Task: estimate the DFT (r2SCAN) result for TlTe (space group I4/mcm).
Answer: wavenumber of the lowest-lying optical phonon at the Brillouin zone centre (negative if imaginary) 15.33 cm-1

Task: estimate the hybrid DFT (HSE06) result for Cu2ZnSiS3Te (space group No. 1).
Answer: computed VBM–CBM gap 1.57 eV

Q: What does PET-OMat-S (machine-learned potential) give for Nb3Ag (space group No. 129)?
A: The GH is 25.74 GPa, the Hill-averaged Young's modulus is 72.87 GPa, the elastic modulus C11 is 198.2 GPa, the elastic modulus C12 is 129.7 GPa, the elastic modulus C13 is 113.5 GPa and the elastic modulus C33 is 185.8 GPa.

Task: estimate the DFT (PBEsol) result for CoMo2Ru3 (space group No. 187).
Answer: electronic density of states near the Fermi level (within about 0.2 eV) 1.007 states/eV per atom, spin polarization ratio near the Fermi energy -6.32 % and largest local spin magnetic moment μ_spin 1.328 μ_B

Task: estimate the DFT (PBEsol) result for Ti3NiS6 (space group No. 148).
Answer: atomic volume 16.0 Å3/atom
As measured, it has a volume of 16.95 Å³/atom (diffraction).

Q: What does SCAN give for Al5B2P2As5 (space group No. 160) (+1% (0001) biaxial strain)?
A: The direction-averaged hole mass mh (harmonic mean) is 0.308 m_0.

Q: What does MS-PBEl give for Ba2NbMoO6 (space group Fm-3m) (at 5 GPa) (remark: not the ground state)?
A: The computed VBM–CBM gap is 0.00 eV.

Q: What does MACE-MPA-0 (machine-learned potential) give for Sr2SnSb2 (space group No. 36)?
A: The GH is 14.80 GPa, the Hill-averaged Young's modulus is 38.13 GPa, the ν (Hill average) is 0.288, the polycrystalline longitudinal sound velocity is 3.135 km s⁻¹, the polycrystalline transverse sound velocity is 1.709 km s⁻¹ and the Debye characteristic temperature from elastic data is 173.1 K.

Task: estimate the SG4 result for Cd5Pb3S7Te (space group No. 8).
Answer: ΔEf -0.40 eV/atom

Task: estimate the TM result for CdPb2SnS4 (space group No. 12).
Answer: electron effective mass 0.24 m_0

Task: estimate the hybrid DFT (HSE06) result for In4AlAs3Sb2 (space group Imm2).
Answer: ΔEf -0.31 eV/atom

Q: What does DFT (r2SCAN) give for Nb4Al2BC (space group P312)?
A: The electronic density of states near the Fermi level (within about 0.4 eV) is 0.334 states/eV per atom.